Simulation summary

With GGA-PBE, we obtain for La substituting for Y in YB6 [Pm-3m] (1 in 8) a unit-cell parameter a of 4.105 angstrom, an avg. dopant–NN distance (24 neighbors) of 3.024 angstrom and a relative change in volume per atom of 0.532 %.

Calculations on rhombohedral NaBiTi$_{2}$O$_{6}$ [R3] with GGA-PBEsol yield a unit-cell parameter a of 5.446 angstrom and a lattice parameter c of 13.57 angstrom.

Calculations on tetragonal TlBiF$_{4}$ [P$\bar{4}$2$_{1}$m] with GGA-PBE yield a unit-cell parameter a of 5.777 angstrom, a lattice parameter c of 8.132 angstrom, a calculated density of 5.989 g/cm³, an average nearest-neighbor distance of 2.311 angstrom and an average distance between Tl and its 6 nearest neighbours of 2.840 angstrom.

Calculations on a Rb dopant on a Ba site in tetragonal BaAl$_{4}$ [I4/mmm] (on 1 of 5 sublattice sites) with GGA-PBEsol yield a unit-cell parameter a of 4.504 angstrom, a lattice parameter c of 11.38 angstrom, an avg. dopant–NN distance (16 neighbors) of 3.543 angstrom and a relative change in volume per atom of 0.173 %.

With GGA-PBE, we obtain for orthorhombic TiSi [Cmmm] a unit-cell parameter a of 3.641 angstrom, a lattice parameter b of 4.220 angstrom and a lattice parameter c of 3.802 angstrom.

Calculations on a Se dopant on a N site (next to 1 Ge and 3 Si) in orthorhombic GeSi$_{2}$N$_{4}$ [Imma] (on 1 of 16 sublattice sites) with GGA-PBEsol yield a unit-cell parameter a of 5.695 angstrom, a lattice parameter b of 5.717 angstrom, a lattice parameter c of 8.108 angstrom, an avg. dopant–NN distance (4 neighbors) of 2.299 angstrom and a relative change in volume per atom of 6.564 %.

With GGA-PBE, we obtain for monoclinic SnGe$_{2}$Si$_{7}$ [Cm] a unit-cell parameter a of 6.905 angstrom, a lattice parameter b of 3.987 angstrom and a lattice parameter c of 16.46 angstrom.

Calculations on a N dopant on an O site (site 3 of 6) in orthorhombic Ta$_{3}$NbO$_{10}$ [Amm2] (on 1 of 20 sublattice sites) with GGA-PBEsol yield a unit-cell parameter a of 7.168 angstrom, a lattice parameter b of 7.183 angstrom, a lattice parameter c of 9.527 angstrom, an avg. dopant–NN distance (2 neighbors) of 1.961 angstrom and a relative change in volume per atom of 1.644 %.

Calculations on monoclinic TaNbCN [Pm] with GGA-PBEsol yield a unit-cell parameter a of 5.147 angstrom, a lattice parameter b of 2.851 angstrom, a lattice parameter c of 5.963 angstrom and a ∠(a, c) of the conventional cell of 90.01 degrees.

With GGA-PBE, we obtain for Ta substituting for Hf (site 1 of 3) in Hf5Al2C3 [R-3m] (6.67% Ta) a unit-cell parameter a of 3.274 angstrom, a lattice parameter c of 50.90 angstrom, an avg. dopant–NN distance (6 neighbors) of 2.306 angstrom and a relative change in volume per atom of -1.011 %.

With r²SCAN, we obtain for rhombohedral Ta$_{4}$NbC$_{5}$ [R$\bar{3}$m] a unit-cell parameter a of 3.161 angstrom and a lattice parameter c of 38.72 angstrom.

With GGA-PBE, we obtain for PbSnSSe [R3m] a unit-cell parameter a of 4.258 angstrom, a lattice parameter c of 20.99 angstrom, a calculated density of 6.606 g/cm³, an average nearest-neighbor distance of 2.948 angstrom and a shortest interatomic contact of 2.936 angstrom.

With r²SCAN, we obtain for NiSi [Pmmn] a unit-cell parameter a of 2.990 angstrom, a lattice parameter b of 3.251 angstrom and a lattice parameter c of 4.663 angstrom. When it is measured, a = 3.021 Å (synchrotron powder XRD, on the paper's own axes).

Calculations on trigonal InGa$_{3}$Se$_{2}$S$_{2}$ [P3m1] with PBE+D3(BJ) yield a unit-cell parameter a of 3.747 angstrom and a lattice parameter c of 15.90 angstrom.

With GGA-PBE, we obtain for trigonal SrGa$_{2}$H$_{2}$ [P$\bar{3}$m1] a unit-cell parameter a of 4.433 angstrom, a lattice parameter c of 4.726 angstrom, a calculated density of 4.731 g/cm³, an average nearest-neighbor distance of 1.916 angstrom and a shortest interatomic contact of 1.745 angstrom. Experiment gives it a = 4.393, c = 4.699 Å.

With PBE+D3(BJ), we obtain for P substituting for S (next to 3 W) in NbWS4 [P-6m2] (1 in 16) a unit-cell parameter a of 3.234 angstrom, a lattice parameter c of 11.87 angstrom, an avg. dopant–NN distance (3 neighbors) of 2.429 angstrom and a relative change in volume per atom of -0.407 %.